Simulation summary

DFT (PBEsol) predicts that the AsEuISr(11-20) surface (R3m, No. 160) (4.5 Å slab) has a theoretical bandgap of 0.26 eV.
DFT (PBEsol) predicts that Cu substituting for Zn (site 1 of 5) in MgZn5S3Se3 (P3m1) (1 in 15) has a lattice constant a of 3.903 Å, a unit cell dimension c of 19.31 Å, a mean dopant-site bond length (CN = 4) of 2.349 Å and a relative change in mean atomic volume of -0.678 %.
Stillinger-Weber (force field) gives Hg2SeTe2Zn (Imm2, No. 44) (remark: without LO-TO splitting) a top zone-centre optical mode of 292 cm⁻¹.
MEAM (force field) predicts that CoCu (P63/mmc, No. 194) has a frequency of the lowest Γ-point optical mode (negative values denote imaginary frequencies) of 87.45 cm⁻¹.
RPBE gives the (001) surface of Mg4ZnO5 (Immm) (22.4 Å film) an ionization energy of 4.11 eV.
PBEsol+D3(BJ) predicts that Ba6BiLiN2 (P-6m2, No. 187) (remark: doubtful) has a density of states N(E) averaged over approximately EF ± 0.4 eV of 0.608 states/eV per atom.
MS2 predicts that OsFe2NiB4 (Pm) has a density of states N(E) averaged over approximately EF ± 0.4 eV of 0.432 states/eV per atom, a spin polarisation near the Fermi level of -19.61 % and a highest spin magnetic moment among all atomic sites of 1.802 Bohr magnetons.
DFT (PBE) gives the cubic disilver oxide(111) surface (11.1 Å slab) a CBM depth below vacuum of 4.72 eV.
BLYP predicts that the wurtzite cadmium monoxide(11-20) surface (P63mc, No. 186) (7.3 Å slab) has a CBM depth below vacuum of 4.99 eV.
DFT (PBE) gives InK2Tl (F-43m, No. 216) a lattice constant a of 8.198 Å, a volumetric mass density of 4.790 g/cm³, an average distance from each atom to its closest neighbor of 3.550 Å and a closest atom–atom distance of 3.550 Å.
DFT (PBEsol) gives the β-tritin tetranitride(0001) surface (5.2 Å slab) an ionization energy of 5.67 eV. In experiments on Sn3N4 (Fd-3m), the ionisation energy is 5.9 eV (film).
PET-OMat-S+D3(BJ) (machine-learned potential) predicts that Hf3Zr2S9Se (Cm) has an E_form of -1.66 eV/atom.
DFT (PBE) predicts that a (001)-oriented slab of lanthanum carbide (thickness ≈ 13 Å) has a lattice constant a of 3.948 Å, an average distance from each atom to its closest neighbor of 1.718 Å and a thickness between the outermost atoms of 11.08 Å.
DFT (PBE) predicts that Sn substituting for Al in FeAl (Pm-3m) (1 in 16) has a density of states N(E) averaged over approximately EF ± 0.4 eV of 1.067 states/eV per atom, a spin polarisation near the Fermi level of -60.79 %, a total spin magnetic moment of the cell of 10.06 Bohr magnetons and a highest spin magnetic moment among all atomic sites of 0.875 Bohr magnetons.
DFT (PBEsol) gives the In2Zn(101) surface (I4/mcm, No. 140) (6.3 Å slab) a surface formation energy of 0.59 J/m2.
DFT (PBEsol) predicts that a molybdenum dopant on a zirconium site (Mo(Zr)) in C5Ta4Zr (R-3m, No. 166) (site fraction 1/4) has a substitutional energy of 2.26 eV.
DFT (PBEsol) gives the FeB-type titanium monosilicide(001) surface (10.0 Å slab) (remark: doubtful: it includes the strain energy of another functional's geometry) a surface formation energy of 2.70 J/m2.
SevenNet-l3i5 (machine-learned potential) predicts that CoNi (R-3m) has an E_form of -0.03 eV/atom.
PBE+D3(BJ) predicts that zirconium(IV) telluride (P-3m1, No. 164) (biaxially strained by +1% in the (0001) plane) has a lattice constant a of 3.904 Å and a unit cell dimension c of 6.518 Å. As measured, unstrained ZrTe2 (P-3m1) has a = 3.945, c = 6.624 Å.
DFT (PBE) gives the (11-20) surface of HgZnTe2 (P3m1) (6.8 Å film) an average distance from each atom to its closest neighbor of 2.680 Å, a distance between the top and bottom atomic planes of the slab of 5.045 Å and a closest atom–atom distance of 2.613 Å.
HSE06@PBE predicts that a sheet of HfSSe (P3m1) (3 layers) has a theoretical minimum direct band gap of 2.508 eV.
r2SCAN meta-GGA gives the Al2AsBi2In(010) surface (Cm, No. 8) (6.7 Å slab) an average distance from each atom to its closest neighbor of 2.590 Å, a distance between the top and bottom atomic planes of the slab of 5.238 Å and a closest atom–atom distance of 2.422 Å.
DFT (PBEsol) predicts that the GePd2Si(100) surface (Pmn21, No. 31) (6.9 Å slab) has a surface formation energy of 1.45 J/m2.
DFT (PBE) gives the AgAs2CuMg2(001) surface (P-4m2, No. 115) (13.3 Å slab) an average distance from each atom to its closest neighbor of 2.726 Å, a distance between the top and bottom atomic planes of the slab of 10.64 Å and a closest atom–atom distance of 2.655 Å.
SevenNet-0 (machine-learned potential) predicts that the AgClGaSb(11-20) surface (R3m, No. 160) (6.5 Å slab) has a surface formation energy of 0.19 J/m2.
DFT (PBE) predicts that a neutral arsenic vacancy (V(As)) in AsIn4P3 (P-43m, No. 215) (simulation box of 32 atoms) has an avg. 1NN radial relaxation around the defect (+ outward, − inward) of -0.262 Å and a maximum host-atom displacement of 0.262 Å.
HSE06@PBE predicts that the Cd2SeTe(11-20) surface (R3m, No. 160) (6.7 Å slab) has a theoretical bandgap of 2.14 eV.
DFT (PBE) predicts that As3Br3Mn2P2 (P31m, No. 157) has a density of states N(E) averaged over approximately EF ± 0.4 eV of 0.233 states/eV per atom, a spin polarisation near the Fermi level of 24.55 % and a highest spin magnetic moment among all atomic sites of 3.911 Bohr magnetons.
PBE+D3(BJ) gives a neutral vanadium vacancy (Vac(V)) in MoS2Se2V (P3m1, No. 156) (simulation box of 24 atoms) an avg. 1NN radial relaxation around the defect (+ outward, − inward) of 0.053 Å and a maximum host-atom displacement of 0.402 Å.
CHGNet 0.3.0 (machine-learned potential) predicts that the zirconium(IV) oxide(100) surface (P42/nmc, No. 137) (3.6 Å slab) has a surface formation energy of 0.66 J/m2. Experiment gives ZrO2 (tetragonal, P42/nmc) a mean surface energy of 0.9 J/m² (nanostructure, surface enthalpy, nanocrystalline samples, area from XRD crystallite size, oxide melt solution calorimetry).
r²SCAN+D3(BJ) gives a neutral tin vacancy (V(Sn)) (next to 3 S and 3 Se) in GeS4Se4Sn3 (P-3m1, No. 164) (simulation box of 36 atoms) a theoretical largest energy gap near the Fermi level of 0.514 eV and a theoretical HOMO-LUMO gap of 0.514 eV.
DFT (PBE) predicts that As4Na4SbV (I222, No. 23) (remark: without LO-TO splitting) has a top zone-centre optical mode of 331 cm⁻¹.